Computed values

We ran DFT-PBEsol on Ge2SiN4 (space group Cc) (+3% biaxial strain in the (100) plane, other dimensions held) and found that its calculated bandgap is 1.89 eV.
We ran DFT-PBEsol on CuZrWO6 (space group P4_2nm, tetragonal) (under biaxial strain of -1% in the (110) plane) and found that its cell volume per atom is 11.4 A^3/atom.
We ran DFT-PBEsol on CdMnSe2 (space group Pm, monoclinic) (under biaxial strain of +3% in the (100) plane) and found that its magnetic moment per atom is 0.00 μ_B/atom.
We ran WC on Pb3C2Ge (space group P3m1, trigonal) (remark: doubtful: it includes the strain energy of another functional's geometry) and found that its heat of formation is 1.22 eV/atom.
We ran PBE+D3(BJ) on CuAlCl2Br2 (space group Cm, monoclinic) (+1% [010] uniaxial strain) and found that its elastic strain energy is 0.437 meV/atom and its σ (uniaxial, tension positive) is 0.659 GPa.
We ran DFT-PBEsol on Bi2FeNiO6 (space group R3, rhombohedral) (+2.25% [0001] uniaxial strain) and found that its strain averaged over the two transverse directions is -0.509 %.
We ran rSCAN on ZrAs2 (space group Pnma, orthorhombic) and found that its DOS near EF (about ±0.4 eV) is 0.163 states/eV per atom.
We ran HSEsol on Al2O3 (space group R3m) and found that its calculated bandgap is 5.86 eV. In the lab, Al2O3 (phase not stated) shows a band gap of 8.7 eV.
We ran PBE+D3(BJ) on CuSnO2 (space group P4mm) and found that its average distance from each atom to its closest neighbor is 2.028 Å, its lattice parameter a is 3.836 Å and its mean bond length between the Cu site and its 4 nearest neighbours is 1.950 Å.
We ran MEAM (force field) on TiN (under biaxial strain of +2.4% in the (111) plane) and found that its cell volume per atom is 9.8 A^3/atom. In the lab, unstrained TiN (Fm-3m) shows a volume of 9.51 Å³/atom (diffraction).
When Au2CuInSb (space group P3m1, trigonal) is calculated with DFT-PBE, the calculated bandgap is 0.00 eV.
We ran MACE-MPA-0+D3(BJ) (machine-learned potential) on Al3InAs4 (space group P-43m) (-1% uniaxial strain along [110]) and found that its cell volume per atom is 24.0 A^3/atom.
We ran DFT-PBE on VNiZn (space group Imm2, orthorhombic) (constrained to the VNiAg lattice) and found that its DOS at the Fermi level is 1.163 states/eV per atom, its mean Fermi speed is 2.350 10⁵ m/s, its spin polarization near the Fermi level is 19.79 % and its maximum site-projected spin moment is 0.625 μB.
We ran SevenNet-0 (machine-learned potential) on Ca2CeWS6 (space group P4/mmm) and found that its cell volume per atom is 25.3 A^3/atom.
When GeSi3 (space group P3m1, trigonal) (under biaxial strain of -1.2% in the (0001) plane) is calculated with CHGNet 0.3.0 (machine-learned potential), the elastic strain energy is 2.202 meV/atom and the mean in-plane normal stress in the tension-positive convention is -1.622 GPa.
We ran RPBE on MgZr2N3Cl (space group P4/mmm, tetragonal) (remark: doubtful) and found that its DOS near EF (about ±0.2 eV) is 0.120 states/eV per atom.